First-principles data

Formula, Symmetry, System, Theory, Remark, Result, experiment
WMoSi4, C2/m, -, optB88-vdW, doubtful: it includes the strain energy of another functional's geometry, E_f -0.26 eV atom⁻¹, -
NaCrSe2, R-3m, "(11-20) surface, 3.8 Å film", DFT (PBE), -, γ_surf 0.41 J/m2, -
orthorhombic ITl, -, "2D form, 1-layer", DFT-LDA, -, IP 5.48 eV, ITl (Cmcm): ionisation energy = 5.6 eV (photoelectric emission)
ZrTi3Si8, Cm, "Hf substituting for Ti (site 2 of 2), 1 in 6", MACE-MPA-0 (machine-learned potential), -, energy of substitution 0.01 eV, -
baddeleyite-type NOTa, -, "(001) facet, 10.2 Å thick film", PBE0@PBE, -, EA 4.25 eV, -
indium sulfide InS, "P63/mmc, no. 194", "2D form, N = 2 layers", HSEsol, -, "theoretical direct gap Eg,dir 2.245 eV", "bulk InS (orthorhombic, Pnnm): smallest direct gap = 2.58 eV (single crystal, 10 K, optical absorption)"
Ti-Ta-Al compound TiTaAl2, "Amm2, no. 38", "neutral tantalum vacancy (site 3 of 3), relative to the pure elements, supercell of 24 atoms", vdW-DF, doubtful: it includes the strain energy of another functional's geometry, formation energy 1.14 eV, -
SSeZr, "P-6m2, no. 187", -, DFT-LDA, -, density of states within about 0.4 eV of the Fermi energy 0.337 states/eV per atom, -
LiNaNbO6Ta, "R3, no. 146", -, DFT (r2SCAN), -, electron effective mass m* 1.33 mₑ, -
titanium tungsten antimonide Ti3W3Sb2, "R32, no. 155", -, DFT (PBEsol), -, a 7.187 Å; c 8.795 Å, -
AlAs2Ga3P2, "Cm, no. 8", "(010) facet, 5.9 Å thick film", DFT (PBE), -, EA 5.01 eV, -
Au, -, "(111) film, about 12 Å thick, with Ni for the outermost Au", WC, -, magnetization M 0.27 μB/atom, -
Ni3Sn-type InSc3, -, "lead-on-indium substitution, 16.7% Pb doping", DFT (r2SCAN), doubtful, density of states within about 0.4 eV of the Fermi energy 1.339 states/eV per atom, -
potassium tungsten bromide K2WBr6, "Fm-3m, no. 225", -, DFT (PBE), -, E_f -1.08 eV atom⁻¹, "K2WBr6 (phase not stated): formation enthalpy = -1085 kJ/mol (single crystal, 298 K)"
MgS, -, "(001) film, about 10 Å thick", DFT (r2SCAN), -, IP 5.81 eV, -
cadmium zinc telluride CdZnTe2, "P3m1, no. 156", "(11-20) facet, 13.3 Å thick film", DFT-LDA, -, IP 5.44 eV, -